{"compound": "Sr2La2MgRu3O12", "space_group": "P21/c", "method": "r2SCAN meta-GGA", "average net Bader charge per Sr atom [e]": 1.63, "average net Bader charge per La atom [e]": 2.14, "average net Bader charge per Mg atom [e]": 1.75, "average net Bader charge per Ru atom [e]": 1.82, "average net Bader charge per O atom [e]": -1.23}
{"compound": "YCu2Al5", "space_group": "Immm", "method": "r2SCAN meta-GGA", "R at λ = 450 nm [%]": 66, "R at λ = 550 nm [%]": 64, "R at λ = 633 nm [%]": 59, "R at λ = 650 nm [%]": 59}
{"compound": "Er7IrI12", "space_group": "R-3", "method": "r2SCAN+rVV10", "second-order elastic constant C11 [GPa]": 46.2, "second-order elastic constant C12 [GPa]": 13.4, "second-order elastic constant C13 [GPa]": 11.3, "second-order elastic constant C33 [GPa]": 40.0, "second-order elastic constant C44 [GPa]": 14.3, "second-order elastic constant C14 [GPa]": 3.0}
{"compound": "InS2BrO8", "space_group": "C2/m", "method": "r2SCAN meta-GGA", "magnitude of CQ(S) [MHz]": 2.08, "highest nuclear quadrupole resonance frequency of sulfur [MHz]": 1.20, "EFG tensor eigenvalue Vzz for Br [×10²¹ V/m²]": 159, "Br-site field-gradient asymmetry parameter": 0.01, "magnitude of CQ(Br) [MHz]": 1187, "highest nuclear quadrupole resonance frequency of bromine [MHz]": 594}
{"compound": "Li3(SO3)(OH)", "space_group": "P21/m", "method": "HSE06 hybrid DFT", "calculated minimum direct energy gap [eV]": 6.85, "calculated band-gap energy (incl. SOC) [eV]": 6.60}
{"compound": "ZrNiIn", "space_group": "Pmma", "method": "r2SCAN meta-GGA", "bare intraband plasma frequency ħω_p [eV]": 2.63, "minimum unscreened plasma energy over polarizations [eV]": 1.10, "energy of the lowest plasmon mode [eV]": 14.50, "solar absorptance at zero transmittance [%]": 45, "luminous transmittance of a 10 nm thick film [%]": 18, "hyperbolic spectral bandwidth Δ(ħω) [eV]": 0.16}
{"compound": "K2MoO3(C2O4)·H2O", "space_group": "P21/c", "method": "r2SCAN+U+rVV10", "me* [m_0]": 2.80}
{"compound": "Ba2AsP", "space_group": "Cm", "method": "r2SCAN+rVV10", "splitting of the top two valence bands [eV]": 1.01}
{"compound": "Sc2CS", "space_group": "R-3m", "method": "r2SCAN meta-GGA", "EFG tensor eigenvalue Vzz for S [×10²¹ V/m²]": 1.54, "S-site field-gradient asymmetry parameter": 0.00, "magnitude of CQ(S) [MHz]": 2.59, "highest nuclear quadrupole resonance frequency of sulfur [MHz]": 1.29}
{"compound": "Ba6RhAu2S", "space_group": "R3", "method": "r2SCAN meta-GGA", "ωp [eV]": 1.66, "Fermi-surface rms average of vF [×10⁵ m/s]": 2.44, "figure of merit ρ0λ [×10⁻¹⁶ Ω m²]": 46.3, "plasma frequency along the direction where it is lowest [eV]": 1.54, "ωp,max [eV]": 1.87, "ρ × λ (best axis) [×10⁻¹⁶ Ω m²]": 39.7}
{"compound": "C12H14FeN4O6", "space_group": "P-1", "method": "r2SCAN+rVV10", "volume [Å^3/atom]": 9.2, "lab value": "volume = 9.95 Å³/atom (298 K, diffraction)"}
{"compound": "Sc2SnC", "space_group": "R-3m", "method": "r2SCAN meta-GGA", "imaginary part of the interband dielectric function at 3 eV": 13, "imaginary part of the interband dielectric function at 5 eV": 7.1}
{"compound": "BaZrGe2O7", "space_group": "C2", "method": "r2SCAN meta-GGA", "volume [Å^3/atom]": 14.5}
{"compound": "BaAuBi", "space_group": "I41md", "method": "r2SCAN+rVV10", "DOS at EF with SOC [per eV per atom]": 0.10}
{"compound": "ZrPdGa", "space_group": "P-6m2", "method": "r2SCAN meta-GGA", "imaginary part of the interband dielectric function at 0.5 eV": 38, "imaginary part of the interband dielectric function at 0.75 eV": 36, "imaginary part of the interband dielectric function at 1 eV": 28, "imaginary part of the interband dielectric function at 1.25 eV": 25, "imaginary part of the interband dielectric function at 1.5 eV": 17, "imaginary part of the interband dielectric function at 2 eV": 14}
{"compound": "BaCoAuP", "space_group": "P4/nmm", "method": "r2SCAN meta-GGA", "remark": "metallic, and in good metals electrons carry most of the heat", "B/G": 2.27, "speed of longitudinal sound waves [km s⁻¹]": 3.80, "speed of sound (transverse waves) [km s⁻¹]": 2.00, "mean acoustic wave velocity [km s⁻¹]": 2.23, "Debye temperature θD [K]": 240, "minimum lattice thermal conductivity [W/(m K)]": 0.56}